DFT results

With PBE0, we obtain for Cu2NiSiO4 in P2/m, No. 10 (+1.6% [001] uniaxial strain, lateral dimensions fixed) a net magnetization of 0.2 μB/atom.

With r2SCAN+D3(BJ)-ATM, we obtain for Rb2Li2ThO4 in C2/m, No. 12 (remark: without LO-TO splitting) a highest optical phonon frequency at Γ of 580 1/cm.

With r2SCAN+SOC, we obtain for L10 iron platinum (P = 3 GPa) a DOS within ~0.2 eV of EF of 0.605 states/eV per atom, a largest local spin magnetic moment μ_spin of 3.229 μ_B and a maximum on-site orbital magnetic moment (absolute value) of 0.058 μ_B. As measured, FePt (P4/mmm) has an ordered moment of 2.8 μB (for Fe, by neutron diffraction, on a bulk sample).

With r²SCAN, we obtain for ZrHf3C4 in Cmmm an electrical resistivity at 300 K of 15 μΩ cm.

With CHGNet 0.3.0 (machine-learned potential), we obtain for NbV3Ni8 in Immm, No. 71 (biaxial ε∥ = -0.5%, (001) plane) a mean atomic volume of 12 Å³/atom.

With PET-OMAD-S (machine-learned potential), we obtain for In4AlP4Sb in Imm2 (+1.5% uniaxial strain along [010]) (remark: without LO-TO splitting) a highest optical phonon frequency at Γ of 383 1/cm.

With SevenNet-0 (machine-learned potential), we obtain for PtZnAg2 in P-6m2 (remark: without LO-TO splitting) a highest optical phonon frequency at Γ of 191 1/cm.

Calculations on Li2PbCl4 in C2/m with rev-vdW-DF2 yield a CBM effective mass of 0.55 m0.

Calculations on Ca2PdCuAl4 in Amm2, No. 38 with PET-MAD-S 1.6 (machine-learned potential) yield a G_VRH of 38.24 GPa, a Young's modulus E in the Hill approximation of 93.99 GPa, a ν (Hill average) of 0.229, a vL (polycrystal) of 5.357 km s⁻¹, a vt (polycrystal) of 3.177 km s⁻¹ and an elastic Debye temperature θD of 388.4 K.

Calculations on LaZnSi in Imma, No. 74 with HSE yield a calculated energy band gap of 0.0 eV.

With SG4, we obtain for CaZnSi in Imma, No. 74 a DOS within ~0.2 eV of EF of 0.333 states/eV per atom.

Calculations on zinc blende cadmium sulphide (ε_[001] = -1%, uniaxial) with DFT-LDA yield an E_strained − E_unstrained of 0.215 meV per atom and a uniaxial stress (tension positive) of -0.279 GPa.

With AM05+SOC, we obtain for Zr2VSi2 in P4/mbm, No. 127 (lattice parameters set to Nb2VSi2 values) a calculated energy band gap of 0.0 eV.

With GGA-PBEsol, we obtain for W3MoRu2 in P4/mmm (remark: doubtful: the cell is unstable against strain in DFT) an elastic stiffness coefficient c11 of 268.8 GPa, an elastic stiffness coefficient c12 of 397.4 GPa, an elastic stiffness coefficient c13 of 259.5 GPa, an elastic stiffness coefficient c33 of 426.8 GPa and an elastic stiffness coefficient c44 of 123.2 GPa.

Calculations on YCuIn3 in I4mm, No. 107 with WC yield a mean atomic volume of 22 Å³/atom.

With revTPSS, we obtain for Ta4CN3 in Cmm2, No. 35 a DOS within ~0.2 eV of EF of 0.415 states/eV per atom.

Calculations on ordered MgVI1.5Br2.5 in Cm, No. 8 with SCAN0 (remark: not the ground state) yield a net magnetization of 0.5 μB/atom.

Calculations on Ir3In2Al in P4/mmm (+1.2% biaxial strain in the (001) plane) with GGA-PBEsol yield a wavenumber of the lowest-lying optical phonon at the Brillouin zone centre (negative if imaginary) of 62.99 1/cm.

Calculations on ordered Ge0.5Sn0.5O2 in P2/c, No. 13 with B1WC yield a calculated energy band gap of 3.2 eV.

Calculations on Ir2Au in Fd-3m, No. 227 with AM05 yield a mean atomic volume of 16 Å³/atom.

Calculations on Ta3Sn in Pm-3n, No. 223 (ε_[111] = -1.5%, uniaxial) with r²SCAN (remark: doubtful: the k-mesh, or the interpolation on it, may be too coarse) yield an average transverse strain of 0.754 %.

With HSE, we obtain for Na2CdGeS4 in I-42m, No. 121 a calculated energy band gap of 3.4 eV.

Calculations on Mg2PdO4 in Cmmm, No. 65 with WC (remark: doubtful) yield a CBM effective mass of 0.76 m0.

With GGA-PBEsol, we obtain for ordered AlAs0.5Sb0.5 in I-42d, No. 122 an elastic Debye temperature θD of 323.8 K.

With PBEsol+D3(BJ), we obtain for Li2SrSe2 in P-3m1, No. 164 a wavenumber of the lowest-lying optical phonon at the Brillouin zone centre (negative if imaginary) of 105.8 1/cm.

With WC, we obtain for TaInS2 in P-6m2, No. 187 (ε_[0001] = +2.4%, uniaxial) a mean atomic volume of 21 Å³/atom.

Calculations on Ca6S5Se in C2/m, No. 12 (-3% [100] uniaxial strain, lateral dimensions fixed) with r²SCAN (remark: without LO-TO splitting) yield a highest optical phonon frequency at Γ of 287 1/cm.

Calculations on zinc blende nickel mononitride with GGA-PBEsol (remark: without LO-TO splitting) yield a highest optical phonon frequency at Γ of 556 1/cm.

Calculations on CaInPd2 in P4/mmm with DFT-LDA yield a calculated energy band gap of 0.0 eV.

Calculations on HfSn3Zr4N2 in Fmmm, No. 69 with r²SCAN yield a density of 7.912 g/cm3, an average nearest-neighbor distance of 2.424 angstrom, an a-axis lattice constant of 8.675 angstrom, a b of 8.894 angstrom, a lattice parameter c of 10.09 angstrom and an average of the 2 shortest interatomic distances from the Sn site of 2.470 angstrom.

With r2SCAN+SOC, we obtain for ScVF6 in Fm-3m, No. 225 a largest local spin magnetic moment μ_spin of 1.870 μ_B and a maximum on-site orbital magnetic moment (absolute value) of 0.111 μ_B.

With DD-r2SCANH, we obtain for Fr2K2OCl2 in I4/mmm, No. 139 a calculated energy band gap of 3.9 eV.